We ran DFT-r2SCAN on the neutral S vacancy (V<sub>S</sub>) (next to 3 Ta) in WTaS<sub>4</sub> (P-6m2, no. 187) (24-atom cell) and found that its density of states within about 0.4 eV of the Fermi energy is 0.218 states/eV per atom. As measured, Rb2PtI6 (Fm-3m) has a volume of 39.20 Å³/atom (diffraction). When cubic Rb<sub>2</sub>PtI<sub>6</sub> is calculated with LAK, the average volume per atom is 41.4 A^3/atom. When a neutral Si vacancy in reidite (ZrSiO4) (I41/a) (24-atom cell) is calculated with DFT-PBE (remark: doubtful), the largest atomic spin magnetic moment is 0.429 μ_B. We ran DFT (LDA) on O on the N site (O<sub>N</sub>) (next to 1 C) in Y<sub>2</sub>CN<sub>3</sub>Br (Cmmm, no. 65) (8.33% O) (remark: doubtful: the moment doesn't fit the electron count, so bands are partly filled on this k-mesh) and found that its net magnetic moment of the simulation cell (spin only) is 0.701 μ_B and its largest atomic spin magnetic moment is 0.063 μ_B. When BN (cubic, F-43m) is measured, the electron affinity is -0.3 eV. We ran DFT-r2SCAN on the (110) face of c-BN (7.6 Å film) and found that its EA is 3.77 eV. When a two-dimensional crystal of InGaSe<sub>2</sub> (P3m1, no. 156) (1 layer) is calculated with DFT-r2SCAN, the computed smallest direct gap is 2.106 eV. We ran DFT-PBEsol on the (100) face of CeRuPO (P4/nmm, no. 129) (6.0 Å film) (remark: doubtful) and found that its density of states within about 0.2 eV of the Fermi energy is 1.356 states/eV per atom. We ran DFT-PBE on the (11-20) face of Ga<sub>2</sub>PSb (R3m, no. 160) (8.1 Å film) (remark: doubtful: it includes the strain energy of another functional's geometry) and found that its surface energy γ is 0.40 J/m². When substitutional Al (Al<sub>Si</sub>) (site 2 of 4) in Si clathrate VIII (1 in 46) is calculated with DFT-PBE, the net magnetic moment of the simulation cell (spin only) is 0.998 μ_B and the largest atomic spin magnetic moment is 0.042 μ_B. We ran PET-OMat-S (machine-learned potential) on Al<sub>2</sub>In<sub>2</sub>PAs<sub>2</sub>Sb (Cmmm, no. 65) (remark: doubtful: the cell and its end members may not have kept one structure) and found that its excess enthalpy over a mechanical mixture of Cmmm In<sub>4</sub>PAs<sub>2</sub>Sb and Cmmm Al<sub>4</sub>PAs<sub>2</sub>Sb is 71.06 meV per atom. We ran GW (G0W0@PBE) on Al<sub>3</sub>GaP<sub>4</sub> (P-43m, no. 215) and found that its computed band-gap energy is 2.20 eV. When a (11-20) film of LiGaSe2 (about 8 Å thick (on the ordered crystal's own axes)) is calculated with DFT-PBE, the EA is 4.40 eV. We ran PET-OMAD-S (machine-learned potential) on Ta on the Hf site (Ta<sub>Hf</sub>) (next to 6 Se) in HfSeTe (P-6m2, no. 187) (1 in 8) (remark: doubtful: it includes the strain energy of another functional's geometry) and found that its energy of substitution is 1.58 eV. We ran SCAN on Sn<sub>2</sub>GeSi<sub>5</sub> (P1, no. 1) (remark: doubtful) and found that its electron band mass is 0.19 m_e. When the (100) surface of MoRuAl4 (Cmmm) (9.1 Å film) is calculated with vdW-DF-cx, the density of states within about 0.2 eV of the Fermi energy is 0.861 states/eV per atom. When Pb on the Al site (Pb<sub>Al</sub>) (4-fold site) in Pt<sub>2</sub>TiAl<sub>6</sub> (C2/m, no. 12) (1 in 24) is calculated with DFT-PBEsol (remark: doubtful: it includes the strain energy of another functional's geometry), the energy of substitution is 2.01 eV. We ran rVV10 on WMoS<sub>2</sub>Se<sub>2</sub> (Pm, no. 6) and found that its bulk modulus is 54 GPa. Experimentally, NaCrSe2 (R-3m) has an ordered moment of 2.3 μB (for Cr, neutron diffraction). We ran DFT-r2SCAN on NaCrSe<sub>2</sub> (R-3m, no. 166) and found that its largest atomic spin magnetic moment is 2.973 μ_B. When the neutral As vacancy (V<sub>As</sub>) (next to 4 Al) in GaAl<sub>2</sub>As<sub>3</sub> (P3m1, no. 156) (24-atom cell, from the pure elements) is calculated with rSCAN (remark: doubtful: it includes the strain energy of another functional's geometry), the energy of formation is 4.34 eV. When Heusler LiPd<sub>2</sub>Ge is calculated with rSCAN, the density of states within about 0.4 eV of the Fermi energy is 0.428 states/eV per atom. We ran DFT-PBEsol on Li<sub>8</sub>I<sub>7</sub>Br (Fmmm, no. 69) (close pair) and found that its d<sub>min</sub>(Br–Br) is 4.085 Å. When the (11-20) face of wurtzite GaSb (P6<sub>3</sub>mc, no. 186) (10.8 Å film) is calculated with DFT-PBEsol, the average nearest-neighbor distance ⟨d<sub>NN</sub>⟩ is 2.628 Å, the vertical distance between the film's topmost and bottommost nuclei is 9.072 Å and the shortest nearest-neighbor distance is 2.604 Å. We ran DFT-PBEsol on a neutral N-on-C antisite in HfZr3CN3 (Amm2) (32-atom cell) and found that its avg. 1NN radial relaxation around the defect (+ outward, − inward) is 0.009 Å and its maximum displacement of a host atom from its unrelaxed position is 0.026 Å. We ran DFT-PBE on neutral N on the C site (N<sub>C</sub>) in CaCN<sub>2</sub> (R-3m, no. 166) (32-atom cell) and found that its net magnetic moment of the simulation cell (spin only) is 1 μ_B and its largest atomic spin magnetic moment is 0.203 μ_B. We ran DFT-PBE on the (0001) surface of ilmenite CdSnO3 (R-3) (20.0 Å film) and found that its EA is 4.94 eV. In experiments on AuBe (P213), a = 4.669 Å (300 K, synchrotron powder XRD). When AuBe (P2<sub>1</sub>3, no. 198) is calculated with DFT-PBEsol, the unit cell dimension a is 4.658 Å, the density is 13.54 g cm⁻³, the average nearest-neighbor distance ⟨d<sub>NN</sub>⟩ is 2.479 Å and the shortest nearest-neighbor distance is 2.479 Å. We ran DFT-PBEsol on Au on the Pt site (Au<sub>Pt</sub>) in PtCuAl<sub>2</sub> (P4mm, no. 99) (1 in 8) and found that its energy of substitution is 0.96 eV. When a (100) slab of CdAl<sub>2</sub> (about 7 Å thick ({110} on the underlying cubic axes), with Li for the outermost Cd) is calculated with DFT-PBEsol, the work function is 3.76 eV. We ran DFT-PBEsol on Mg4ZnO5 (C2/m) and found that its unit cell dimension a is 9.904 Å, its unit cell dimension b is 2.990 Å and its cell parameter along the c axis is 7.314 Å. We ran DFT-PBEsol on Sc3B2AlN6 (Cm) and found that its avg. distance from B to its 4 NNs is 2.005 Å. We ran DFT-PBEsol on a (010) slab of Ca<sub>2</sub>SnGe (about 9 Å thick (on the ordered crystal's own axes), with Sr for the outermost Ca) and found that its average nearest-neighbor distance ⟨d<sub>NN</sub>⟩ is 2.885 Å, its vertical distance between the top and bottom atoms is 7.807 Å and its distance from a substituted site to the nearest host atom in the film is 3.046 Å. We ran DFT-PBEsol on MgCdZn<sub>2</sub>S<sub>4</sub> (Cm, no. 8) and found that its enthalpy of formation is -0.90 eV per atom.